First-principles data

According to PBE0, hexagonal LiBr [#194] has a theoretical band gap of 6.74 eV. When LiBr (rock salt, Fm-3m) is measured, the band gap is 7.6 eV (mostly low-temperature values).

At the PBE+U level, SnSiO4 [Cmmm] shows a volume per atom of 10.2 Å3/atom.

At the PET-OMAD-S (machine-learned potential) level, CoNiSi2 [Pmc21] (+1.5% biaxial strain in the (010) plane) shows a volume per atom of 11.8 Å3/atom.

According to r2SCAN+D3(BJ)-ATM, hexagonal ordered In₀.₅Ga₀.₅S [#187] (at 0.5 GPa) has a volume per atom of 23.7 Å3/atom.

According to PBE, an ultrathin sheet of ordered MoS₀.₅Se₁.₅ (uniaxial ε = -3% along the shortest lattice translation) has a strain energy of 10.32 meV atom⁻¹ and a 2D uniaxial stress σ (positive in tension) of -3.656 N/m.

At the PET-OMat-S (machine-learned potential) level, LiMnAsO4 [Pnma] (+1% uniaxial strain along [001]) (remark: not the ground state) shows a strain energy of 0.499 meV atom⁻¹ and an axial stress under uniaxial loading (tensile positive) of 1.332 GPa.

According to PBE+D3(BJ), Hf2ZrNbSe8 [P-3m1] has a ΔEf of -1.19 eV/atom.

According to MACE-MPA-0 (machine-learned potential), orthorhombic Ti₂LaNaO₆ [#44] has a min. optical phonon freq. at Γ (imag. as negative) of -99.38 cm⁻¹.

According to LDA, B2 AuZn has a D(E) averaged from about 0.2 eV below to about 0.2 eV above EF of 0.233 states/eV per atom and an average electron speed at the Fermi level of 14.59 10⁵ m/s.

According to PBE, trigonal ZnCd₂MgO₄ [#156] ((112̄0) plane strained biaxially by -0.5%) has a theoretical band gap of 0.39 eV.

According to GW (G₀W₀@PBE), scrutinyite-type SnO₂ has a theoretical band gap of 2.02 eV. Measurements on SnO2 (Pbcn) find a band gap of 3.74 eV (film, optical transmission).

According to PBEsol, tetragonal CoPtSi₂ [#123] has a D(E) averaged from about 0.2 eV below to about 0.2 eV above EF of 0.607 states/eV per atom, an average electron speed at the Fermi level of 5.118 10⁵ m/s, an intraband plasma frequency ωp (isotropic average) of 6.791 eV, a ħω_p,ab of 6.877 eV, an intraband plasma frequency ωp (E ∥ c) of 6.616 eV and an orientation-averaged ρλ product of 6.992 10⁻¹⁶ Ω m².